With GW (G₀W₀@PBEsol), we obtain for rhombohedral BaTiO3 (R3m) (-2% uniaxial strain along [0001]) a calculated smallest direct gap of 4.464 eV. In experiments on unstrained BaTiO3 (tetragonal, P4mm), the smallest direct gap is 3.05 eV (single crystal, 298 K, from k^2 extrapolation, optical absorption edge). With r²SCAN+D4, we obtain for BeCd4Zn3S8 (Pm) (remark: doubtful: it includes the strain energy of another functional's geometry) a formation energy of -0.92 eV per atom. With PET-OMat-S (machine-learned potential), we obtain for ZrTaSi2 (Pmc21) a volume of 16.4 Å³ per atom. Calculations on Ba2SrSn3O9 (Cmmm) with MACE-MPA-0+D3(BJ) (machine-learned potential) yield a lowest optical phonon at the zone centre (negative if imaginary) of 44.93 cm⁻¹. With PBEsol, we obtain for BaSrTi$_2$O$_6$ (BST 50/50) (Pmm2) (at 6 GPa) (remark: without LO-TO splitting) a highest zone-center phonon frequency of 754 cm⁻¹. Calculations on HfTaNi$_6$ (P$\bar{6}$m2) with PBE yield a density of states within about 0.2 eV of the Fermi level of 0.462 states/eV per atom. With r2SCAN, we obtain for YIn$_3$Al$_2$N$_6$ (Cm) a mean electron effective mass of 0.18 electron masses. With MACE-MPA-0 (machine-learned potential), we obtain for ScIn$_2$AlO$_6$ (Cm) (ε_[100] = -0.5%, uniaxial) a volume of 13.0 Å³ per atom. With PBE, we obtain for cubic CoPb$_2$TeO$_6$ (remark: not the ground state) a volume of 13.1 Å³ per atom. When it is measured, the volume is 12.82 Å³/atom (diffraction). Calculations on FeCo2Pd (P4mm) (+1.2% biaxial strain in the (110) plane) with PBE yield a net magnetic moment of 1.63 μB per atom. With PBE+U, we obtain for La4NiMn2O10 (I4/mmm) a volume of 13.0 Å³ per atom. With EAM (force field), we obtain for TiMoAl$_2$ (Pmmm) a volume of 17.4 Å³ per atom.